Simulation summary

chalcopyrite Ga₀.₅Al₀.₅N by PBEsol -> mean electron mass 0.24 electron masses
Al₃P₂N in Cmc2₁, no. 36 by PBEsol+D3(BJ) -> hole mass (harmonic mean over directions) 0.599 m_e
WZrN in P4/nmm, no. 129 by r2SCAN -> energy of formation -0.23 eV per atom
Ta2RuCu in P4mm by r2SCAN -> density of states within about 0.2 eV of the Fermi level 0.422 states/eV per atom, mean Fermi velocity 4.232 10⁵ m/s, Drude plasma energy (mean over directions) 3.808 eV, Drude plasma energy (in the basal plane) 4.110 eV, Drude plasma energy (along c) 3.118 eV, resistivity times mean free path, ρλ (mean over directions) 16.22 10⁻¹⁶ Ω m²
CoLiSe₂ in R3̄m, no. 166 by PBE -> volume 17.0 Å³ per atom
AlSrSiH in P3m1, no. 156 by PET-OMAD-S (machine-learned potential) -> shear modulus (Hill average) 40.44 GPa, Young's modulus (Hill average) 96.38 GPa, elastic constant C11 137.4 GPa, elastic constant C12 41.22 GPa, elastic constant C13 24.47 GPa, elastic constant C33 59.15 GPa
B2AlN3 in I-4m2 by GW (G0W0@PBE) -> calculated band gap 4.58 eV
PtCoO2 in R-3m, +4.5% biaxial strain in the (0001) plane by PBEsol -> strain normal to the (0001) plane -2.213 %
AlBaGeH in P3m1, no. 156, +2% (0001) biaxial strain by PBEsol -> strain normal to the (0001) plane -1.619 %
hexagonal InGaO3 in P63/mmc, at 3 GPa by PBEsol -> lowest optical phonon at the zone centre (negative if imaginary) 83.92 cm⁻¹, mean lattice thermal conductivity at 300 K 24.01 W/(m K), lattice thermal conductivity across the c axis at 300 K 24.53 W/(m K), lattice thermal conductivity along the c axis at 300 K 22.97 W/(m K), mean lattice thermal conductivity at 300 K with a single isotope of each element 24.12 W/(m K)
epsilon-FeSi, P = 6 GPa by PBEsol (remark: without LO-TO splitting) -> top optical phonon 499 cm⁻¹ [lab value: FeSi (cubic B20, P213) at ambient pressure: highest zone-centre phonon 454 cm⁻¹ (single crystal, 4 K, far-infrared reflectivity)]
Al₅AgMoW in P4/mmm, no. 123 by PBEsol (remark: doubtful) -> resistivity at 300 K 30.7 μΩ cm
zinc-blende Si₀.₅Ge₀.₅ in F4̄3m, no. 216, -1% (001) biaxial strain by PBEsol -> mean electron mass 0.26 electron masses
half-Heusler NiYSb, +1.5% strain applied along the [001] axis by PET-OMat-S (machine-learned potential) -> energy relative to the unstrained cell 2.532 meV/atom, uniaxial stress, positive in tension 2.511 GPa
SnAgMg in F4̄3m, no. 216 by PBEsol -> density of states within about 0.2 eV of the Fermi level 0.349 states/eV per atom, mean Fermi velocity 10.03 10⁵ m/s, shear modulus (Hill average) 24.53 GPa, Young's modulus (Hill average) 65.32 GPa, elastic constant C11 89.26 GPa, elastic constant C12 52.36 GPa
ordered Sc₀.₅In₀.₅N in P3m1, no. 156 by PBEsol -> lowest optical phonon at the zone centre (negative if imaginary) 121.9 cm⁻¹, mean electronic relative permittivity 6.903, long-wavelength refractive index (mean over directions) 2.627